Simulation summary

Ca$_2$BiH (No. 187), at a pressure of 6 GPa by LAK -> cell volume per atom 31.0 A^3/atom
Ga$_2$Al$_2$PAs$_3$ (No. 8) by r²SCAN+D3(BJ) (remark: doubtful: it includes the strain energy of another functional's geometry) -> ΔH$_f$ -0.54 eV atom⁻¹
Sr$_2$HfTiO$_6$ (No. 25) by DFT (PBEsol) -> conduction-band effective mass 1.48 mₑ
Cs$_2$LiLaCl$_6$ (No. 123), biaxially strained by -1% in the (001) plane by DFT (PBE) -> strain energy 1.348 meV per atom, half-trace of the in-plane stress tensor (compression negative) -0.379 GPa
Na$_3$BN$_2$ (No. 14), biaxially strained by -0.8% in the (100) plane by rev-vdW-DF2 -> hole effective mass (harmonic mean over directions) 2.992 mₑ
Zr$_2$Ti$_2$Hf$_3$Si$_5$ (No. 5), at a pressure of 3 GPa by DFT (r2SCAN) -> largest Si–ligand distance in the first coordination shell 3.600 Å, relative volume change -2.252 %
PbAs2S4 (Pnma) by DFT (r2SCAN) -> calculated lowest direct bandgap 1.079 eV
CdO, sheet, +2.4% biaxial strain in its plane by hybrid DFT (HSE06) -> ionization potential 5.11 eV
VTaCSi (No. 160) by DFT (LDA) -> cell volume per atom 12.4 A^3/atom
ordered RuGe$_{0.25}$Si$_{0.75}$ (No. 146), +1.5% uniaxial strain parallel to [0001] by DFT (PBE) -> a 6.701 Å, unit-cell edge length c 8.473 Å, density ρ 8.483 g/cm³, average nearest-neighbour interatomic distance 2.411 Å, shortest Si–X distance (X in the first shell) 2.398 Å, largest Si–ligand distance in the first coordination shell 3.043 Å
CsPbFBr$_2$ (No. 123), -0.75% uniaxial strain parallel to [110] by DFT (LDA) -> cell volume per atom 32.3 A^3/atom
YSc$_2$As$_3$ (No. 123) by PET-MAD-S 1.6 (machine-learned potential) -> Voigt–Reuss–Hill shear modulus 60.03 GPa, E$_{Hill}$ 145.7 GPa, elastic stiffness constant C$_{11}$ 159.7 GPa, elastic stiffness constant C$_{12}$ 59.25 GPa, elastic stiffness constant C$_{13}$ 33.77 GPa, elastic stiffness constant C$_{33}$ 189.5 GPa
ordered Mg$_{0.5}$Zn$_{0.5}$O (No. 166) by MACE-MPA-0+D3(BJ) (machine-learned potential) -> relative total energy (P$\bar{6}$m2 phase taken as zero) -27.64 meV per atom
TaW2Mo (C2/m), C2/m order with 67% unlike pairs by DFT (PBEsol) -> energy per atom referenced to the C2/m-ordered phase with 44% unlike pairs -8.574 meV per atom
Th2Cu (I4/mcm) by DFT (PBEsol) -> wavenumber of the lowest-lying optical phonon at the Brillouin zone centre (negative if imaginary) 35.71 cm-1
tetragonal WO$_3$ (No. 130) by DFT (PBEsol) (remark: doubtful) -> average nearest-neighbour interatomic distance 1.823 Å, unit-cell edge length c 7.882 Å, shortest distance between tungsten and a neighbouring atom 1.748 Å; vs lab value: a = 5.288, c = 7.863 Å (diffraction)
ordered Ta$_{1.5}$Nb$_{1.5}$Sn (No. 25), +1% uniaxial strain parallel to [100] by DFT (PBEsol) -> DOS near E$_F$ (about ±0.2 eV) 1.200 states/eV per atom, strain energy 1.388 meV per atom, tension-positive uniaxial stress 2.092 GPa
Ni$_2$CuAl$_5$ (No. 6) by rSCAN -> cell volume per atom 13.2 A^3/atom
Fe$_3$Pb (No. 225) by MACE-MPA-0 (machine-learned potential) -> wavenumber of the lowest-lying optical phonon at the Brillouin zone centre (negative if imaginary) 122.0 cm-1
TaMoS$_3$Se (No. 164) by optB88-vdW -> calculated VBM–CBM gap 0.00 eV
Ir2Ni2SiGe3 (Pm), +3% biaxial strain in the (001) plane, other dimensions held by DFT (PBE) -> DOS near E$_F$ (about ±0.2 eV) 0.317 states/eV per atom
ZrCS (No. 12), biaxially strained by +1% in the (001) plane by DFT (PBE) -> largest Zr–ligand distance in the first coordination shell 2.728 Å, out-of-plane strain ε$_⊥$ for the (001) orientation -0.647 %
GaAlN2 (P3m1), -2% biaxial strain in the (0001) plane by SCAN -> calculated VBM–CBM gap 3.03 eV
Ga$_5$AlP$_6$ (No. 157) by DFT (PBEsol) -> hole effective mass (harmonic mean over directions) 0.284 mₑ
ordered Mg$_{0.2}$Zn$_{0.8}$O (No. 166) by DFT (r2SCAN) -> cell volume per atom 9.7 A^3/atom
ZrTaNbN$_3$ (No. 15) by DFT (PBE) -> a 5.551 Å, unit-cell edge length b 9.388 Å, unit-cell edge length c 5.455 Å, density ρ 10.01 g/cm³, average nearest-neighbour interatomic distance 2.195 Å, conventional-cell β 108.2 °
RuPt (No. 123), biaxially strained by -0.8% in the (001) plane by DFT (r2SCAN) -> out-of-plane strain ε$_⊥$ for the (001) orientation 0.856 %
Nb$_2$O$_5$ (No. 55) by DFT (PBEsol) -> relative total energy (I4/mmm phase taken as zero) -65.15 meV per atom
CaB$_2$MnO$_6$ (No. 148) by PBE+U -> net magnetization 0.30 Bohr magnetons per atom
MoTaSi$_2$ (No. 166) by DFT (r2SCAN) -> ΔH$_f$ 0.14 eV atom⁻¹
Y$_2$ScGaAlN$_5$ (No. 8) by DFT (PBEsol) -> shortest Ga–X distance (X in the first shell) 1.969 Å, largest Ga–ligand distance in the first coordination shell 2.208 Å
ScCu$_2$AlO$_4$ (No. 164), at the lattice parameters of ScCu$_2$GaO$_4$ by DFT (PBE) -> average nearest-neighbour interatomic distance 1.926 Å, mean distance between the aluminum site and the 6 closest atoms 2.031 Å